* InGa3As4 (P-43m): DFT (r2SCAN) shear modulus 41 GPa, Young's modulus 102 GPa
* Pb$_4$BaSe$_5$ (#87): r2SCAN+rVV10 volume 30.4 Å³/atom
* AlGa$_2$Ni$_4$Mn (#166): DFT (r2SCAN) shear modulus 60 GPa, Young's modulus 161 GPa
* NaNi6O12 (P-31m): DFT (r2SCAN) density 4.39 g/cm³, energy above competing phases 24 meV/atom, cohesive energy 4.34 eV/atom, states at Fermi level 0.39 per eV per atom
* Nb$_4$TiO$_5$ (#123): DFT-PBEsol bulk modulus 258 GPa
* gadolinium titanate (#227): DFT (r2SCAN) lowest optical vibration at Γ 9 cm⁻¹
* SnGeS2 (P21/m): hybrid DFT (HSE06) calculated least direct gap 1.54 eV
* cesium iodate (#31): DFT (r2SCAN) volume 20.6 Å³/atom [lab value: CsIO3 (R3m): volume 20.37 Å³/atom (296 K, diffraction)]
* OsRe$_2$C (#187): DFT-PBEsol bulk modulus 427 GPa
* V6GaSi (Pm-3): DFT (r2SCAN) volume 13.1 Å³/atom
* CuCsO (#142): r2SCAN+U density 4.90 g/cm³, energy above competing phases 35 meV/atom
* In4Te2S (Pnnm), temperature: 300: Boltzmann equation in r2SCAN+rVV10 mean width of the phonons, as a share of their frequency, at 300 K by the Boltzmann equation in r2SCAN 4.30 %, share of the lattice thermal conductivity that is tunnelling between modes at 300 K by the Boltzmann equation in r2SCAN 23.00 %
* iron tetrafluoride (#43), temperature: 300: Boltzmann equation in r2SCAN+U mean width of the phonons, as a share of their frequency, at 300 K by the Boltzmann equation in r2SCAN+U 3.34 %, share of the lattice thermal conductivity that is tunnelling between modes at 300 K by the Boltzmann equation in r2SCAN+U 11.00 %
* AlInNa$_2$Ge$_4$ (#9), temperature: 900, bands: hse06, carriers: electrons, doping: 19: perturbation theory (r2SCAN) electronic permittivity, as AMSET was given it 18.6
* RuI3 (Pmmn): r2SCAN+rVV10 density 6.05 g/cm³, energy above competing phases 5 meV/atom, cohesive energy 2.90 eV/atom [lab value: RuI3 (hexagonal, P63/mcm): density 6 g/cm³ (298 K)]
* BiRhMg (#14): r2SCAN+rVV10 bulk modulus 88 GPa